Computed values

formula & symmetry & method & remark & result & experiment \\
\hline
Na3Sn2ClF6 & R-3c, rhombohedral & r2SCAN+rVV10 & - & cohesive energy 4.02 eV per atom & - \\
langasite-type Ca3Ga3TaSi2O14 & - & r2SCAN+rVV10, corrected for spin-orbit coupling & - & theoretical band gap 4.75 eV & - \\
wurtzite ZnO & P63mc & DFT-HSE06 & - & isotropic shear modulus 46.9 GPa; isotropic Young's modulus 127 GPa; isotropic Poisson's ratio 0.354; elastic constant C11 213 GPa; elastic constant C12 121 GPa; elastic constant C13 104 GPa & shear modulus = 45.55 GPa (wurtzite, single crystal, 293 K, Hill average from single-crystal constants, ultrasonic pulse), Young's modulus = 123.5 GPa (ceramic, pore-free), Poisson's ratio = 0.348 (ceramic, 298 K, 1.8% porosity), C11 = 209.7 GPa (single crystal, 300 K), C12 = 118 GPa (wurtzite, single crystal), C13 = 106.1 GPa (hexagonal) \\
inverse spinel MgFe2O4 & Imma, orthorhombic & revPBE & - & net magnetic moment 0.00 μB per atom & MgFe2O4 (spinel, Fd-3m): saturation moment per atom = 0.157 μB \\
CsCl-type CsI & Pm-3m & DFT-HSE06 & - & lattice constant a 4.648 Å & a = 4.57 Å (298 K) \\
O3-LiVO2 & - & HSE06+D3 & - & Debye temperature 756 K & - \\
Ba6BiB3S12 & P21/c, monoclinic & BEEF-vdW & - & lattice constant a 13.123 Å; lattice constant b 21.372 Å; lattice constant c 8.598 Å; cell angle β 102.04 degrees & - \\
LaTi2Al20 & Fd-3m, cubic & r2SCAN0 & - & formation energy -0.29 eV per atom & - \\
YbB6 & Pm-3m, cubic & RPBE & - & longitudinal speed of sound 6.78 km/s; transverse speed of sound 3.81 km/s; Debye temperature 531 K & Debye temperature = 763 K \\
CeRh3 & Pm-3m & vdW-DF2 & - & formation energy -0.69 eV per atom & - \\
BaMnF4 & Cmc21 & DFT-PBE & - & spin moment of Mn 4.11 μB & ordered moment = 4.8 μB (for Mn, neutron diffraction) \\
tetragonal BiOI & P4/nmm, tetragonal & B3LYP & it relaxed far from the starting structure; without LO-TO splitting & highest zone-center phonon frequency 474 cm⁻¹ & - \\